Computed values

AlLi2Pd (No. 216) by RPBE -> a 6.1697 Å; vs experimental value: a = 6.033 Å (diffraction)
melt-quenched amorphous InGaZnO4 (quench rate 3 K/ps), In atom (neighbours O at 2.06, 2.07, 2.09, 2.19 and 2.23 Å; nearest metal Zn at 3.00 Å), undefected host, quenched structure no. 2 by LAK ΔSCF on r2SCAN geometries (remark: not checked against measurements; a learned potential made the glass) -> XPS chemical shift ΔEb of the In 3d level relative to its mean in the defect-free film -0.07 eV
gas-phase dissociation 4-ClC6H4NH2⁺ → C6H4Cl⁺ (SMILES Clc1cc[c]cc1) + NH2, parent molecule: 4-chloroaniline by ωB97M-V//ωB97X-D3(BJ) (remark: not checked against measurements) -> 0 K dissociation energy 5.29 eV
rearranged model of F-containing a-SiO2 with O replaced at an areal density of 4.1 nm⁻² by 2 F per O, surface area of 1.45 nm² per cell by r2SCAN+rVV10 (remark: a rebuilt layer, which a real surface needn't reach; one patch of a glass that a learned potential made) -> Q_Bader (mean, before modification) of surface Si that ends up bonded to 1 added F 3.36 e, mean net atomic charge (Bader) after modification, surface Si with 1 added F neighbors 3.38 e, starting mean length of the surviving Si–O back bonds at surface Si to which 1 added F will be bonded 1.622 Å, average backbond length to O after the modification for surface Si bound to 1 of the added F (intact backbonds only) 1.608 Å